| compound | space group | system | method | remark | result | observed |
|---|---|---|---|---|---|---|
| Y4MnCuTi2O12 | P-1 | -3% biaxial strain in the (001) plane | DFT-PBE | - | longest center-to-vertex distance in the Mn coordination polyhedron 2.182 Å; out-of-plane strain normal to (001) 3.394 % | - |
| hexagonal graphite (carbon) | - | -2.4% biaxial strain in the (0001) plane | GFN1-xTB (tight binding) | without LO-TO splitting | top zone-centre optical mode 1663 cm⁻¹ | unstrained C (graphite, P63/mmc): highest zone-centre phonon 1588 cm⁻¹ (E2u intralayer mode, IR active, infrared reflectance) |
| Mn2PtNi | P4/mmm | - | RPBE | not the ground state; doubtful: it relaxed to a cell whose proportions differ from the given one's by over 8% | K_0 146 GPa | - |
| PbZnSe2 | P3m1 | - | TASK | - | reciprocal of the direction-averaged inverse hole effective mass 0.543 m0 | - |
| Ag2CO3 (disilver carbonate) | P-1 | on the lattice of Na2CO3 | DFT-PBE | - | theoretical smallest valence-to-conduction band gap at the same k-point 1.137 eV | - |
| Y2InGaO6 | P-6m2 | +3% biaxial strain in the (0001) plane | SCAN | doubtful | reciprocal of the direction-averaged inverse hole effective mass 1.082 m0 | - |
| WC-type niobium(III) nitride | - | - | DFT-PBEsol | - | mean atomic volume 10.6 Å^3/atom | volume 10.44 Å³/atom (diffraction) |
| HgAl2Te4 | I-4 | - | MACE-MPA-0+D3(BJ) (machine-learned potential) | - | mean atomic volume 32.2 Å^3/atom | - |
| In2AlP2As | P3m1 | +3% biaxial strain in the (0001) plane | HSE06@PBE | - | theoretical E_gap 1.05 eV | - |
| TaNbO5 | Pm | -2% uniaxial strain along [001] | DFT (LDA) | - | reciprocal of the direction-averaged inverse hole effective mass 1.855 m0; energy relative to the unstrained structure 1.466 meV atom⁻¹; uniaxial stress σ (positive in tension) -1.739 GPa | - |
| Ti3VO8 | P-4m2 | - | DFT (LDA) | doubtful: the average over energy may be far from the value at the Fermi level itself, and can even change the other way | mean density of states in a window of roughly ±0.4 eV centred on E_F 0.247 states/eV per atom; spin polarization near the Fermi level 82.58 % | - |
| YCo3AlSi | P6/mmm | - | MACE-MPA-0 (machine-learned potential) | - | Voigt–Reuss–Hill shear modulus 74.46 GPa; E_Hill 189.4 GPa; maximum phonon frequency at Γ (simulation cell) 432.6 cm⁻¹; ΔE relative to the P63/mmc configuration -15.96 meV atom⁻¹ | - |
| Hf3Bi2S3 | P-62m | - | DFT (LDA) | - | mean density of states in a window of roughly ±0.2 eV centred on E_F 0.261 states/eV per atom | - |
| L12 TiPd3 | - | - | DFT-PBEsol | - | avg. Fermi velocity v_F 2.579 10⁵ m/s | - |
| WSSe | R3m | - | PBE+D3(BJ) | - | theoretical E_gap 0.82 eV | WSSe (R3m): optical gap 1.84 eV (film, 1 layer, photoluminescence band centre) |
| Mo2Se3Te | P3m1 | +1.2% biaxial strain in the (0001) plane | PBE+D3(BJ) | - | mean atomic volume 21.2 Å^3/atom | - |
| NbReSi | P-62m | - | WC | - | E_form -0.55 eV/atom | - |
| ordered Mg0.5Cd0.5F2 | Cmmm | +1% biaxial strain in the (001) plane | PET-MAD-S 1.6 (machine-learned potential) | - | mean atomic volume 13.2 Å^3/atom | - |
| cubic perovskite barium metagermanate | - | - | DFT-PBE | - | mass density 6.783 g/cm³; ⟨d_NN⟩ 2.156 Å; a-axis lattice constant 3.982 Å; mean bond length between the Ge site and its 6 nearest neighbours 1.991 Å | BaGeO3 (hexagonal): density 4.73 g/cm³ |
| ordered Ge0.5Si0.5O2 | I41md | +1.5% uniaxial strain along [001] | DFT-PBEsol | - | average electron effective mass 0.33 m0 | - |
| WVS4 | P-6m2 | - | hybrid DFT (HSE06) | - | highest spin moment of any atom 1.127 μ_B | - |
| ordered In0.5Al0.5N | P3m1 | -1% uniaxial strain along [0001] | DFT-PBEsol | without LO-TO splitting | top zone-centre optical mode 715 cm⁻¹ | - |
| TiTa2NbO8 | Cmmm | - | DFT-PBE | - | magnetic moment 0.10 μB per atom | - |
| W2MoN3 | P-6m2 | - | SevenNet-l3i5 (machine-learned potential) | - | K_0 377 GPa | - |